DFT results

Calculations on Pd3AgCu4In4 [P3m1] with PET-OMat-S (machine-learned potential) yield a C11 of 140.8 GPa, a C12 of 112.2 GPa, a C13 of 70.77 GPa, a C33 of 155.8 GPa and a C44 of -38.73 GPa.
Calculations on rock-salt GeS [Fm-3m] with WC yield a V/N of 19 Å³/atom. In the lab, GeS (Pnma) shows a volume of 20.48 Å³/atom (diffraction).
With DFT (PBEsol), we obtain for Ni7Hg [Fm-3m, no. 225] a N(E) within ~0.2 eV of E_F of 1.442 states/eV per atom, a spin polarisation of the electronic states near the Fermi level of -71.77 %, a Voigt–Reuss–Hill shear modulus of 85.52 GPa, a VRH Young's modulus of 225.2 GPa, a C11 of 272.2 GPa and a C12 of 170.7 GPa.
Calculations on Sn4Ge5Si5 [R3m, no. 160] (-1% (0001) biaxial strain) with DFT (PBEsol) yield a V/N of 25 Å³/atom.
Calculations on Ga4B3P7 [R3, no. 146] (using the Ga4B3As7 cell parameters) with MVS yield a calculated band gap of 1.9 eV.
With WC, we obtain for Hf4MgGaN2 [P-6m2, no. 187] a N(E) within ~0.2 eV of E_F of 0.408 states/eV per atom.
With r2SCAN meta-GGA, we obtain for CdPt2Al [P4/mmm] a heat of formation of -0.8 eV atom⁻¹.
With PBEsol+DMFT, we obtain for RuNi3 [Pm-3m, no. 221] (using the RuPd3 cell parameters) a calculated band gap of 0.0 eV.
With DFT (PBEsol), we obtain for Hg2Zn3SSe4 [R3m, no. 160] a V/N of 24 Å³/atom.
With OFR2, we obtain for Sr2TaZrO6 [R-3] a N(E) within ~0.2 eV of E_F of 0.214 states/eV per atom.
With LAK, we obtain for Au5NiSb [P4/mmm, no. 123] (remark: doubtful: it includes the strain energy of another functional's geometry) a heat of formation of 0.2 eV atom⁻¹.
With HSE06 hybrid DFT, we obtain for CdMgSeTe [Pmn21, no. 31] (using the HgMgSeTe cell parameters) an electron band mass of 0.16 m_e.
Calculations on Ca2HfBiO6 [R3, no. 146] (uniaxial strain ε = +2% along [1-100]) with MACE-MPA-0 (machine-learned potential) yield an E_strained − E_unstrained of 2.853 meV atom⁻¹ and a tension-positive uniaxial stress of 3.189 GPa.
With PET-OMat-S (machine-learned potential), we obtain for A15 Ta3Sn (uniaxial strain ε = +2% along [111]) a V/N of 19 Å³/atom. When unstrained Ta3Sn (Pm-3n) is measured, the volume is 18.36 Å³/atom (diffraction).
With GAM, we obtain for Mo2ZnC [R3m, no. 160] a V/N of 13 Å³/atom.
With vdW-DF-cx, we obtain for Cs2LuScS4 [R-3m] an electron band mass of 0.54 m_e.
Calculations on AgCdSbSe2 [P21/m, no. 11] with HSE06 hybrid DFT (remark: doubtful: it includes the strain energy of another functional's geometry) yield a heat of formation of -0.1 eV atom⁻¹.
Calculations on 3R-TaSe2 (pressure: 4 GPa) with rev-vdW-DF2 yield a V/N of 21 Å³/atom. In the lab, TaSe2 (P63/mmc) at ambient pressure shows a volume of 21.67 Å³/atom (diffraction).
Calculations on Cu2ZnCdGa2S6 [P1, no. 1] (+2.4% (001) biaxial strain) with DD-RSH-CAM yield a calculated min. direct gap of 2.125 eV.
With HSEsol, we obtain for Pd2Se3 [R-3m, no. 166] (pressure: 1 GPa) a N(E) within ~0.2 eV of E_F of 0.430 states/eV per atom.
Calculations on RbMgCuTe2 [I-4m2, no. 119] (uniaxial ε_[110] = +3%, ε_⊥ = 0) with PET-OMAD-S (machine-learned potential) yield an E_strained − E_unstrained of 3.279 meV atom⁻¹ and a tension-positive uniaxial stress of 1.150 GPa.
Calculations on YPo [P63/mmc] with r2SCAN meta-GGA yield a N(E) within ~0.2 eV of E_F of 0.648 states/eV per atom.
With HISS, we obtain for Sc4SbTe4 [C2/m, no. 12] (uniaxial strain ε = -1% along [001]) a V/N of 28 Å³/atom.
Calculations on In4Ga2P3As3 [P3m1, no. 156] with PET-OMAD-S (machine-learned potential) (remark: without LO-TO splitting) yield a top zone-centre optical mode of 350 1/cm.
With SevenNet-l3i5+D3(BJ) (machine-learned potential), we obtain for MgHgZnSe3 [Imm2, no. 44] a compression modulus of 51 GPa.
With r2SCAN meta-GGA, we obtain for Ba3CoC4 [C2/m] a compression modulus of 46 GPa.
Calculations on YbH4As2 [I41/amd, no. 141] with DFT (PBEsol) yield a heat of formation of -0.2 eV atom⁻¹.
Calculations on Mn2As2O7 [C2/m] (spins alternating (001) planes) with optPBE-vdW yield a magnetization M of 0.0 Bohr magnetons per atom.
With DFT-LDA, we obtain for fluorite-type SiO2 [Fm-3m, no. 225] a calculated min. direct gap of 1.897 eV. Experiment gives SiO2 (P42/mnm) an optical gap of 8.75 eV (single crystal, 290 K, optical absorption threshold).
Calculations on MgCd3SSe3 [P3m1, no. 156] (-3% (0001) biaxial strain) with r2SCAN meta-GGA yield an electron band mass of 0.15 m_e.
With r2SCAN meta-GGA, we obtain for WMnFeGa [P-42m] a V/N of 12 Å³/atom.
With optB86b-vdW, we obtain for AgPb2As3 [Cc, no. 9] a N(E) within ~0.4 eV of E_F of 0.263 states/eV per atom.